When the (10-11) surface of SrCd2As2 (P-3m1) (3.4 Å film) is calculated with PBE, the calculated band gap is 0.79 eV.
We ran HSE06@PBE on Ca3F8Mg (Pm-3m) and found that its calculated band gap is 8.71 eV.
When the chalcopyrite CuInSe2(110) surface (I-42d) (film 4.1 angstroms in thickness) is calculated with HSE06, the calculated band gap is 2.15 eV. In experiments on bulk CuInSe2 (I-42d), the band gap is 1.04 eV (298 K).
When the C2CaMgN4(010) surface (C2/m) (film 8.6 angstroms in thickness) is calculated with HSE06@PBE, the calculated band gap is 4.09 eV.
When C3Ge2Si5 (C2) is calculated with HSE06@PBE, the calculated band gap is 1.14 eV.
We ran HSEsol on the CdO2Pd(110) surface (Pmna) (film 5.3 angstroms in thickness) and found that its calculated band gap is 2.10 eV.
We ran HSE06 on alpha-cristobalite SiO2 (P41212) and found that its calculated band gap is 7.25 eV. Measurements on SiO2 (amorphous, fused silica) find a band gap of 9.0 eV (298 K).
We ran PBE on the (010) surface of YIn2GaN4 (Cm) (7.1 Å film) and found that its calculated band gap is 0.91 eV.
We ran HSE06@PBE on an atomically thin sheet of Bi2Sb2SeTe5 (Pm) (1 monolayer) and found that its calculated band gap is 1.20 eV.
We ran HSE06@PBE on NaBiHf2O6 (Amm2) and found that its calculated band gap is 4.80 eV.
We ran HSE06@PBE on the As2BGa(11-20) surface (R3m) (film 7.5 angstroms in thickness) and found that its calculated band gap is 1.28 eV.
When a slab cut parallel to the (11-20) plane of AlBN2 (thickness ≈ 8 Å, indexed as {110} in the underlying cubic cell, As substituted for the outermost Al) is calculated with PBE, the calculated band gap is 2.62 eV.
We ran rev-vdW-DF2 on an atomically thin sheet of rhombohedral GeSe (R3m) (3L) and found that its calculated band gap is 0.00 eV. When GeSe (Pnma) is measured, the band gap is 1.26 eV (nanostructure, 4 layers, diffuse reflectance).
When an atomically thin sheet of SSeW (P-3m1) (3L) is calculated with LDA, the calculated band gap is 0.81 eV. In the lab, SSeW (P3m1) shows an optical gap of 1.84 eV (film, 1 layer, photoluminescence band centre).
When a slab cut parallel to the (0001) plane of N4Si3 (approximately 7 Å thick, with Sb on the outermost N sites) is calculated with GLLB-SC, the calculated band gap is 2.93 eV.
We ran HSEsol on the S2Sn(110) surface (I-42d) (film 7.6 angstroms in thickness) and found that its calculated band gap is 2.31 eV. In the lab, bulk S2Sn (P-3m1) shows a band gap of 2.31 eV.
When an atomically thin sheet of MoSSe is calculated with WC, the calculated band gap is 1.53 eV.
We ran r2SCAN+rVV10 on an atomically thin sheet of CdI2 (R3m) (1 monolayer) and found that its calculated band gap is 2.85 eV. Experiment gives bulk CdI2 (phase not stated) a band gap of 3.5 eV.
When Ta2O5 (Cmmm) is calculated with PBE0@PBE, the calculated band gap is 4.68 eV. As measured, Ta2O5 (phase not stated) has a band gap of 4.0 eV (n-type).
We ran PBE on the Ag2Y3(100) surface (P4/mbm) (film 8.3 angstroms in thickness) and found that its calculated band gap is 0.00 eV.
We ran rev-vdW-DF2 on Hf3CN2 (I4/mmm) and found that its calculated band gap is 0.00 eV.
We ran LDA on Li2TaNbO6 (R3) and found that its calculated band gap is 3.53 eV.
We ran PBE on O4TaY (C2/m) and found that its calculated band gap is 3.82 eV. As measured, O4TaY (phase not stated) has an optical gap of 5.0 eV (luminescence excitation spectrum).
When Al4HfZrO10 (Amm2) is calculated with PBEsol, the calculated band gap is 4.84 eV.